{"compound": "barium rhodium bismuth oxide (BaRhBiO₆)", "space_group": "P312, #149", "method": "BEEF-vdW", "largest local spin magnetic moment μ_spin [Bohr magnetons]": 1.008}
{"compound": "cesium gold bromide (Cs₃Au₂Br)", "space_group": "P4/mmm, #123", "system": "(110) slab, 5.9 Å film", "method": "r2SCAN", "γ_surf [J/m²]": 0.17}
{"compound": "lanthanum gold aluminum silicide (La₂Au₄Al₃Si)", "space_group": "P-4m2, #115", "method": "r2SCAN", "unit-cell parameter a [Å]": 4.439, "unit-cell parameter c [Å]": 10.38}
{"compound": "gallium aluminum nitride (Ga₅Al₂N₇)", "space_group": "R3m, #160", "system": "In_Ga (site 1 of 5), 20% In", "method": "SCAN", "calculated width of the largest electronic gap close to EF [eV]": 1.349, "calculated gap between the highest occupied and lowest unoccupied levels [eV]": 1.349}
{"compound": "scandium bismuth oxide (Sc₂BiO₂)", "space_group": "I4/mmm, #139", "system": "(101) slab, 10.5 Å film", "method": "WC", "γ_surf [J/m²]": 1.07}
{"compound": "In₄Te₂SeS", "space_group": "R3m, #160", "system": "Bi_Te (site 1 of 2), 1 in 8", "method": "r2SCAN+D3(BJ)", "remark": "doubtful: the moment doesn't fit the electron count, so bands are partly filled on this k-mesh", "net magnetic moment of the simulation cell (spin only) [Bohr magnetons]": 0.556, "largest local spin magnetic moment μ_spin [Bohr magnetons]": 0.188}
{"compound": "NiBi₂ intermetallic", "space_group": "Pa-3, #205", "system": "(110) slab, 9.2 Å film", "method": "r2SCAN", "γ_surf [J/m²]": 0.53}
{"compound": "IrCo₅ intermetallic", "space_group": "P-62m, #189", "method": "PET-OMat-S (machine-learned potential)", "E_form [eV/atom]": 0.01}
{"compound": "titanium vanadium oxide (TiVO₃)", "space_group": "P1, #1", "system": "Pt_Ti (site 3 of 4), 1 in 8", "method": "r2SCAN", "remark": "not the ground state", "near-Fermi-level density of states (DOS, window half-width ≈ 0.4 eV) [states/eV per atom]": 0.298, "near-EF spin polarization [%]": 54.52, "largest local spin magnetic moment μ_spin [Bohr magnetons]": 1.956}
{"compound": "hexagonal ZnSe", "system": "Ca_Zn, 1 in 24", "method": "r2SCAN", "unit-cell parameter a [Å]": 4.030, "unit-cell parameter c [Å]": 6.595, "mean distance between the dopant and its 4 nearest neighbours [Å]": 2.759, "relative change in volume per atom [%]": 1.911}
{"compound": "Pt8Te", "space_group": "I4/mmm", "system": "neutral Pt vacancy (next to 10 Pt and 2 Te), 27-atom cell", "method": "TM", "near-Fermi-level density of states (DOS, window half-width ≈ 0.4 eV) [states/eV per atom]": 0.889}
{"compound": "permingeatite (Cu₃SbSe₄)", "system": "In_Sb, 1 in 4", "method": "TM", "remark": "doubtful: it includes the strain energy of another functional's geometry", "ΔE_sub [eV]": -1.06}
{"compound": "lutetium scandium oxide (LuScO₃)", "space_group": "P6₃/mmc, #194", "system": "(11-20) slab, 3.5 Å film", "method": "TM", "valence band maximum below the vacuum level [eV]": 5.59}
{"compound": "scandium silver germanide (ScAgGe)", "space_group": "P-6m2, #187", "system": "(11-20) slab, 4.3 Å film", "method": "optPBE-vdW", "near-Fermi-level density of states (DOS, window half-width ≈ 0.2 eV) [states/eV per atom]": 0.711}
{"compound": "Sr4Pd4Au4As4Bi3Sb", "space_group": "I4mm", "method": "HSE06", "V/N [Å³ per atom]": 23.7}
{"compound": "Ta2Nb2Mn", "space_group": "I4/mmm", "system": "(110) surface, 8.9 Å film", "method": "vdW-DF-cx", "remark": "doubtful: it includes the strain energy of another functional's geometry", "γ_surf [J/m²]": 2.85}
{"compound": "delafossite AgAlO₂", "space_group": "R-3m, #166", "system": "Nb_Al, 1 in 13", "method": "HSE06", "calculated width of the largest electronic gap close to EF [eV]": 2.108, "calculated gap between the highest occupied and lowest unoccupied levels [eV]": 0.169, "measured": "undoped AgAlO2 (3-layer polytype, R-3m): band gap 3.2 eV (powder, diffuse reflectance)"}
{"compound": "HfNAt", "system": "P_N in a sheet, 1 in 8", "method": "HSE06", "remark": "doubtful: it includes the strain energy of another functional's geometry", "ΔE_sub [eV]": 3.28}
{"compound": "Zr3N2S", "space_group": "P63/mmc", "system": "neutral S vacancy, 48-atom cell, from the pure elements", "method": "r2SCAN+rVV10", "formation energy [eV]": 4.37}
{"compound": "Sc₅AsSe₄", "space_group": "Immm, #71", "method": "r2SCAN", "remark": "without LO-TO splitting", "highest optical phonon frequency at Γ [cm-1]": 256}
{"compound": "Hf₄Zr₂C₃N₃", "space_group": "Pmm2, #25", "system": "neutral v_Hf (site 1 of 4), 24-atom cell, from the pure elements", "method": "PET-OMat-S (machine-learned potential)", "formation energy [eV]": 6.00}
{"compound": "NiPS(001) surface", "space_group": "P2₁/c, #14", "system": "10.9 Å film", "method": "PBEsol+DMFT", "maximum PM-phase persistent d-shell moment [Bohr magnetons]": 0.152, "largest instantaneous d-shell magnetic moment [Bohr magnetons]": 1.064, "mass enhancement factor": 1.251}
{"compound": "Ni₂AuIn₂ intermetallic", "space_group": "P4/mbm, #127", "system": "(100) slab, 10.3 Å film", "method": "r2SCAN+rVV10", "near-Fermi-level density of states (DOS, window half-width ≈ 0.2 eV) [states/eV per atom]": 0.528}
{"compound": "BaTeO₄", "space_group": "P2₁/c, #14", "system": "H_O (site 3 of 4), 1 in 32", "method": "HSE06", "ΔE_sub [eV]": 3.58}